With PET-MAD-S 1.6 (machine-learned potential), we obtain for neutral antisite Sb on the Pd sublattice (4-fold site) in LaPd2Sb2 (P4/nmm) (30-atom cell, from the pure elements) an energy of formation of 2.27 eV.
With DFT (PBEsol), we obtain for Au incorporated on the Ni sublattice in ε-FeSi-type NiSi (6.25% Au) an a of 4.514 Å, a mean distance between the dopant and its 7 nearest neighbours of 2.558 Å and a ΔV/V (per-atom volumes) of 3.057 %.
With DFT (PBEsol), we obtain for the (100) surface of KIn2Ga2 (I4/mmm) (6.9 Å film) an average nearest-neighbour interatomic distance of 2.857 Å, a vertical distance between the film's topmost and bottommost nuclei of 4.888 Å and a minimum interatomic distance of 2.554 Å.
With MACE-MPA-0 (machine-learned potential), we obtain for Cd2MgZn3O6 (P1) a B_0 of 105 GPa.
Calculations on Mg2Zn2SnSiO8 (Imm2) with r2SCAN+D3(BJ)-ATM yield a conduction-band effective mass of 0.31 m_0.
Calculations on MgHgSe2 (11-20) (P3m1) (6.4 Å film) with HSE06@PBE yield a calculated minimum vertical band gap of 2.557 eV.
Calculations on a neutral Ge vacancy in alpha-quartz GeO2 (P3_121) (27-atom cell) with DFT (PBE) yield a total spin moment m_s of the cell of 4 μ_B and a largest local magnetic moment (spin contribution) of 0.614 μ_B.
With DFT (PBE), we obtain for ZrTiGeSi3 (C2) a near-Fermi-level density of states (DOS, window half-width ≈ 0.2 eV) of 0.353 states/eV per atom.
Calculations on TiW (P2_1/m) with DFT (PBE) yield an E_f of -0.02 eV atom⁻¹.
Calculations on Cu2GaBSe4 (100) (I-4) (5.3 Å film) with DFT (LDA) yield a surface energy per unit area of 0.95 J/m2.
With DFT (PBE), we obtain for the (010) surface of TaNbGa6 (C2/m) (7.7 Å film) a near-Fermi-level density of states (DOS, window half-width ≈ 0.2 eV) of 0.537 states/eV per atom.
Calculations on HfTi5N6 (P-3m1) with DFT (PBEsol) yield a near-Fermi-level density of states (DOS, window half-width ≈ 0.4 eV) of 0.385 states/eV per atom.
With DFT (r2SCAN), we obtain for the (010) surface of BaSrZn2O2S2 (Amm2) (5.8 Å film) an E_vac − E_CBM of 2.49 eV.
Calculations on rutile HfO2 with HSE06@PBE yield a calculated bandgap of 5.91 eV. In experiments on HfO2 (monoclinic, P21/c), the band gap is 5.7 eV.
Calculations on LaB2O4Br (P-1) with DFT (PBEsol) yield a hole conductivity effective mass (directional harmonic mean) of 1.556 m_0.
Calculations on molybdenite (MoS2) (P6_3/mmc) (under +2% of biaxial strain in the (0001) plane) with PBE0 yield a calculated maximum gap around the Fermi energy of 1.877 eV and a calculated ε(lowest unoccupied) − ε(highest occupied) of 1.877 eV.
Calculations on In3Sn2 (110) (C2/m) (4.6 Å film) with DFT (PBE) yield an average nearest-neighbour interatomic distance of 3.097 Å, a vertical distance between the film's topmost and bottommost nuclei of 2.626 Å and a minimum interatomic distance of 3.079 Å.
Calculations on CaZrO3 (11-20) (P3m1) (5.3 Å film) with DFT (LDA) yield an IP of 5.41 eV.
Calculations on TiO2 (P6_222) with vdW-DF-cx yield an atomic volume of 19.4 Å³ per atom. When TiO2 (P42/mnm) is measured, the volume is 10.39 Å³/atom (300 K, diffraction).
Calculations on Sc2AlInN4 (Pmm2) with r2SCAN+rVV10 (remark: doubtful: it includes the strain energy of another functional's geometry) yield an E_f of -1.40 eV atom⁻¹.
Calculations on Fe2RuPb (110) (Fm-3m) (8.7 Å film) with DFT (PBE) (remark: doubtful: it includes the strain energy of another functional's geometry) yield a surface energy per unit area of 0.50 J/m2.
Calculations on a neutral C vacancy (site 2 of 3) in SiC7 (P-42m) (under -1% of biaxial strain in the (001) plane, 32-atom cell, C-rich) with DFT (PBE) yield an energy of formation of 3.13 eV.
With PET-MAD-S 1.6 (machine-learned potential), we obtain for TiCuAl2 (P4/mmm) a lowest optical-branch frequency at the BZ center (negative for an imaginary mode) of 166.9 cm⁻¹.
Calculations on Co incorporated on the Ni sublattice in NiCuAl3 (P3m1) (1 in 6) with PET-OMat-S (machine-learned potential) yield a substitutional energy of 0.12 eV.
With vdW-DF, we obtain for TiNbO4 (100) (Cmmm) (6.6 Å film) a near-Fermi-level density of states (DOS, window half-width ≈ 0.2 eV) of 0.447 states/eV per atom.
Calculations on Ca2Cl3Br (P-6m2) with PBE0@PBE yield a calculated minimum vertical band gap of 6.089 eV.
With DFT (PBE), we obtain for AgTcO4 (001) (I4_1/a) (8.3 Å film) (remark: doubtful: it includes the strain energy of another functional's geometry) a surface energy per unit area of -0.03 J/m2.
Calculations on In incorporated on the Cd sublattice in zinc blende CdO (1 in 16) with DFT (r2SCAN) yield an a of 5.093 Å, a mean distance between the dopant and its 4 nearest neighbours of 2.086 Å and a ΔV/V (per-atom volumes) of -0.051 %.
Calculations on zinc blende BAs (110) (20.4 Å film) with DFT (LDA) yield an E_vac − E_CBM of 4.87 eV.
With DFT (r2SCAN), we obtain for C incorporated on the N sublattice (next to 1 Al and 3 In) in InAlN2 (R3m) (1 in 14) an a of 3.299 Å, a c-axis lattice parameter of 16.56 Å, a mean distance between the dopant and its 4 nearest neighbours of 2.072 Å and a ΔV/V (per-atom volumes) of 0.707 %.
Calculations on a neutral Ga-on-Al antisite (next to 12 Al) in GaAl7 (Cmmm) (32-atom cell) with DFT (PBEsol) yield a near-Fermi-level density of states (DOS, window half-width ≈ 0.4 eV) of 0.389 states/eV per atom.
Calculations on zinc blende GaN (110) (9.6 Å film) with DFT (PBEsol) yield an E_vac − E_CBM of 4.25 eV. Experimentally, GaN (P63mc) has an electron affinity of 4.1 eV (n-type).